(1 1 0)-oriented chalcopyrite GaP₀.₅As₀.₅ surface, d_slab = 17.7 Å; HSE06@PBE; calculated band gap: 1.56 eV [experiment: bulk GaP0.5As0.5 (alloy, F-43m): band gap = 2.05 eV]
(0 0 1)-oriented α-cristobalite SiO₂ surface (#92), d_slab = 8.9 Å; LDA; calculated band gap: 3.48 eV [experiment: bulk SiO2 (quartz, P3121): band gap = 9.0 eV (approximate)]
ordered BiSbS₁.₅Te₁.₅ (#12); HSE06@PBE; calculated band gap: 0.47 eV
YSc₂AlN₄ (#10); GGA-PBE; calculated band gap: 0.31 eV
(0 0 1)-oriented Nb₂CN surface (#59), d_slab = 12.5 Å; GGA-PBE; calculated band gap: 0.00 eV
Cu₂GaBi (#187); PW91; calculated band gap: 0.00 eV
ordered Mg₀.₂₅Hg₀.₇₅Te (#121); GGA-PBEsol (remark: doubtful: the gap is so narrow that the bands may be crossed or inverted); calculated band gap: 0.08 eV
(1 1 0)-oriented RhTaO₄ surface (#109), d_slab = 4.7 Å; HSE06@PBE; calculated band gap: 2.71 eV
(1 0 0)-oriented LiP₅ surface (#33), d_slab = 15.7 Å; GGA-PBE; calculated band gap: 0.75 eV
BiSbSeTe₂ (#160), sheet, 3 layers thick; PBE+D3(BJ); calculated band gap: 0.21 eV
(0 0 1)-oriented orthorhombic InS surface, d_slab = 5.9 Å; HSE; calculated band gap: 1.29 eV [experiment: bulk InS (orthorhombic, Pnnm): band gap = 2.07 eV (4.2 K)]
InGaO₃ (#155); GGA-PBEsol; calculated band gap: 1.59 eV [experiment: InGaO3 (β-Ga2O3 type, C2/m): band gap = 3.3 eV (approximate)]
LaB₂O₄Cl (#2); GGA-PBEsol; calculated band gap: 4.64 eV
ordered Ga₀.₅Al₀.₅As (#26); PBE0@PBE; calculated band gap: 2.41 eV
ordered Cd₀.₇₅Hg₀.₂₅Se₀.₂₅Te₀.₇₅ (#160); HSE03; calculated band gap: 0.93 eV
NbSn₂Se₆ (#12), sheet, 2 layers thick; LDA; calculated band gap: 0.00 eV
(112̄0)-oriented ordered InP₀.₅As₀.₅ surface (#160), d_slab = 4.3 Å; GGA-PBE; calculated band gap: 1.68 eV
CuPt-ordered InGaP2 (R3m), (11-20) surface, 8.0 Å film; PBE+D3(BJ); calculated band gap: 1.38 eV [experiment: bulk Ga0.5In0.5P (CuPt-ordered, R3m): band gap = 1.85 eV (298 K, ordered alloy, smallest gap observed)]
ordered SnS₀.₅Se₁.₅ (#8), sheet, 3 layers thick; r²SCAN+D3(BJ); calculated band gap: 1.03 eV
PbTe, (010) film, about 8 Å thick, with selenium in place of the outermost tellurium; HSEsol; calculated band gap: 0.91 eV
(0 1 0)-oriented YSc₂InAlN₅ surface (#44), d_slab = 9.2 Å; HSE; calculated band gap: 2.06 eV
LaY (P63/mmc), (10-10) surface, 12.7 Å film; GGA-PBE; calculated band gap: 0.00 eV [experiment: bulk LaY (phase not stated): band gap = 0 eV (a metal, no gap)]
(101̄0)-oriented SrAs surface (#189), d_slab = 14.3 Å; GGA-PBE; calculated band gap: 0.00 eV
Cd₄SO₃ (#221); r²SCAN; calculated band gap: 0.38 eV
β-Ge3N4 (P63/m), (0001) surface, 7.7 Å film; r²SCAN; calculated band gap: 1.21 eV
WSn2 (P6222), (0001) surface, 7.5 Å film; HSEsol; calculated band gap: 0.00 eV
In2Al3Sb5 (Imm2); GGA-PBEsol; calculated band gap: 0.58 eV
(1 0 0)-oriented CsO₃Cl surface (#31), d_slab = 9.8 Å; HSE06@PBE; calculated band gap: 6.50 eV
NaCl-type AlAs; PW91; calculated band gap: 0.00 eV [experiment: AlAs (zincblende, F-43m): band gap = 2.15 eV (298 K)]
PdPtGeSi (#31); rev-vdW-DF2; calculated band gap: 0.00 eV
(0 0 1)-oriented B1 PbS surface, d_slab = 15.1 Å; GGA-PBE; calculated band gap: 0.87 eV [experiment: bulk PbS (NaCl type, Fm-3m): band gap = 0.42 eV]
ordered MoS₁.₅Se₀.₅ (#12); LDA; calculated band gap: 0.63 eV [experiment: MoS1.5Se0.5 (alloy, P63/mmc): optical gap = 1.79 eV (1 layer, photoluminescence)]